Crystal  Space group  Case  Theory  Remark  Result  expt.
MgGeO<sub>2</sub>  P4/nmm  -  HSE03  -  computed E<sub>g</sub> (direct) 1.883 eV  -
In5GaAs6  Pm  +0.75% biaxial strain in the (010) plane  PBE  -  first-shell Ga bond distance (max.) 2.576 Å; perpendicular strain ε<sub>⊥</sub> along the (010) normal -0.523 %  -
WMoS<sub>2</sub>Se<sub>2</sub>  P-6m2  +1% biaxial strain in the (0001) plane, other dimensions held  PBE+D3(BJ)  without LO-TO splitting  maximum zone-center phonon frequency (no LO-TO splitting) 419 cm⁻¹  -
alpha-quartz SiO2  P3221  -  PBEsol  doubtful: it includes the strain energy of another functional's geometry  energy relative to the P213 phase -18.13 meV atom⁻¹  -
CrFeO<sub>3</sub>  R32  -  revPBE  -  average volume per atom 10.2 A^3/atom  -
CoPd  R-3m  +1% uniaxial strain along [0001]  MEAM (force field)  -  strain energy per atom 1.323 meV atom⁻¹; uniaxial stress (tension positive) 3.220 GPa  -
TmSc  P-6m2  -  MACE-MPA-0 (machine-learned potential)  -  c<sub>44</sub> 29.89 GPa; Hill-averaged Poisson ratio 0.238; polycrystalline P-wave velocity 3.534 km s⁻¹; polycrystalline shear wave velocity 2.071 km s⁻¹; Debye temperature Θ<sub>D</sub> from the average sound velocity 227.0 K  -
delafossite CuRhO<sub>2</sub>  R-3m  +1.2% biaxial strain in the (0001) plane  PBE  -  average volume per atom 12.2 A^3/atom  unstrained CuRhO2 (R-3m): volume = 11.71 Å³/atom (diffraction)
NaCl-type lanthanum monoarsenide  -  at 4 GPa  r2SCAN  doubtful  electronic DOS in a window of about ±0.2 eV centered on the Fermi energy 0.049 states/eV per atom  -
Co2Ni2Cu  R3m  -  PBE  -  electronic DOS in a window of about ±0.2 eV centered on the Fermi energy 1.018 states/eV per atom; DOS spin polarization near E<sub>F</sub> -67.67 %; highest spin magnetic moment among all atomic sites 1.642 μB  -
Ni<sub>2</sub>InAl<sub>3</sub>  Fmm2  -  MACE-MPA-0 (machine-learned potential)  -  average volume per atom 15.1 A^3/atom  -
PbGe  I-4m2  on the lattice of PbSi  PBE  doubtful  electronic DOS in a window of about ±0.2 eV centered on the Fermi energy 0.493 states/eV per atom  -
lonsdaleite (carbon)  -  -  PBE  -  shear modulus (VRH average) 523.7 GPa; VRH Young's modulus 1121 GPa; c<sub>11</sub> 1184 GPa; c<sub>12</sub> 96.97 GPa; c<sub>13</sub> 14.71 GPa  C (diamond, Fd-3m): shear modulus = 535.7 GPa (isotropic polycrystal average), Young's modulus = 1000 GPa (type IIa)
TaSiC<sub>2</sub>  P6<sub>3</sub>mc  at 12 GPa  PBEsol  -  Fermi-level density of states 0.357 states/eV per atom  -
ZrSiC<sub>2</sub>  P3m1  -  LAK  -  m<sub>e</sub>* 0.56 mₑ  -
Ba<sub>2</sub>TiSnO<sub>6</sub>  Fm-3m  -  GW (G0W0@PBE)  -  computed E<sub>gap</sub> 4.17 eV  -